Calculated properties

formula & symmetry & measured & method & remark & result \\
\hline
Ga$_4$SnSb$_2$Te & I-42m, no. 121 & - & HSE06 & - & calculated least direct gap 0.66 eV; calculated band gap with spin-orbit coupling 0.44 eV; density 5.41 g/cm³; energy above competing phases 18 meV/atom \\
NaLaScSbO6 & Pc & - & HSE06 & - & calculated least direct gap 5.79 eV; calculated band gap with spin-orbit coupling 5.73 eV; density 5.62 g/cm³; energy above competing phases 10 meV/atom \\
mercury(II) orthoarsenate (Hg$_3$(AsO$_4$)$_2$) & Cmce, no. 64 & - & HSE06 & - & calculated least direct gap 2.57 eV; density 7.32 g/cm³; energy above competing phases 62 meV/atom \\
Sr$_5$Bi$_2$Sb$_2$ & Cmce, no. 64 & - & r2SCAN & - & calculated least direct gap 0.55 eV \\
chalcopyrite silver gallium ditelluride & - & band gap 1.31 eV (chalcopyrite, 300 K, direct), band gap 1.32 eV (chalcopyrite, 298 K, direct) & HSE06 & - & calculated least direct gap 1.23 eV; calculated band gap with spin-orbit coupling 1.01 eV \\
NaB3H8 & Pmmn & - & HSE06 & - & calculated least direct gap 6.22 eV \\
copper(II) trifluoromethanesulfonate (CuC$_2$S$_2$O$_6$F$_6$) & P-1, no. 2 & - & r2SCAN+U+rVV10 & - & calculated least direct gap 2.38 eV \\
cobaltous thiocyanate (Co(SCN)$_2$) & C2/m, no. 12 & band gap 3.2 eV (powder, diffuse reflectance) & HSE06 & - & calculated least direct gap 3.13 eV \\
In$_6$WO$_{12}$ & R-3, no. 148 & - & HSE06 & - & calculated least direct gap 3.76 eV; calculated band gap with spin-orbit coupling 3.75 eV \\
ErHPo & P-6m2, no. 187 & - & HSE06 & 4f levels left out & calculated least direct gap 2.20 eV \\
Bi4MgTe7 & P-3m1 & - & HSE06 & - & calculated least direct gap 1.21 eV; density 7.01 g/cm³; energy above competing phases 11 meV/atom \\
NaNdBr4 & P2/c & - & HSE06 & 4f levels left out & calculated least direct gap 4.92 eV \\